Calculations on AuCdGaTe3 [Cm, monoclinic] with DFT-r2SCAN yield an average volume per atom of 31.8 Å^3/atom.

Calculations on ordered Sr2ZnSb0.5As0.5Bi [Cm, monoclinic] with DFT-r2SCAN yield an average volume per atom of 32.5 Å^3/atom.

With PET-OMat-S (machine-learned potential), we obtain for wurtzite BN an average volume per atom of 6.0 Å^3/atom. Measurements on BN (F-43m) find a volume of 5.91 Å³/atom (diffraction).

With DFT-HSE06, we obtain for Pb2Zn3Se3Te2 [R3m, rhombohedral] an average volume per atom of 31.2 Å^3/atom.